At the PET-OMAD-S (machine-learned potential) level, ordered LaYP0.5Sb0.5Bi (space group No. 10) shows an atomic volume of 30 Å^3/atom.
At the GGA-PBEsol level, Ga4P3N (space group P63mc) shows an atomic volume of 18 Å^3/atom.
According to HSE06, ordered NaMg0.5Zn0.5Sb0.5As0.5 (space group No. 25) has an atomic volume of 24 Å^3/atom.
At the PET-OMat-S+D3(BJ) (machine-learned potential) level, PdO2 (space group P63mc) (+0.5% biaxial strain in the (0001) plane) shows an atomic volume of 12 Å^3/atom.
According to HISS, Mg2AgAlSe4 (space group No. 121) ((001) in-plane biaxial strain of +1.6%) has an atomic volume of 26 Å^3/atom.
At the r²SCAN level, ordered Mg0.4Cd0.4Zn0.2Te (space group No. 160) shows an atomic volume of 33 Å^3/atom.
According to SG4, Rb2Zn2H4ClF (space group No. 139) has an atomic volume of 15 Å^3/atom.
At the HSE06 level, RbKCdTe2 (space group No. 119) shows an atomic volume of 40 Å^3/atom.
According to MACE-MPA-0 (machine-learned potential), BaMg3Se4 (space group No. 194) has an atomic volume of 24 Å^3/atom.
At the r²SCAN level, ordered CaS0.5Te0.5 (space group No. 166) shows an atomic volume of 28 Å^3/atom.
At the vdW-DF3-opt1 level, ZrPt2S2Te4 (space group No. 156) shows an atomic volume of 23 Å^3/atom.
At the HISS level, FeSi-type RuSi (space group No. 198) (uniaxial [001] strain of -3%) shows an atomic volume of 13 Å^3/atom.
At the r²SCAN level, NbAs (space group No. 160) shows an atomic volume of 18 Å^3/atom. Experiment gives NbAs (I41md) a volume of 17.39 Å³/atom (diffraction).
According to r2SCAN+D3(BJ), Ca3MgO4 (space group No. 65) (uniaxial [001] strain of -0.8%) has an atomic volume of 12 Å^3/atom.
According to GGA-PBEsol, TiZn3 (space group P4/mmm) has an atomic volume of 14 Å^3/atom. As measured, TiZn3 (Pm-3m) has a volume of 15.20 Å³/atom (diffraction).
At the AM05 level, FeIn (space group No. 123) shows an atomic volume of 16 Å^3/atom.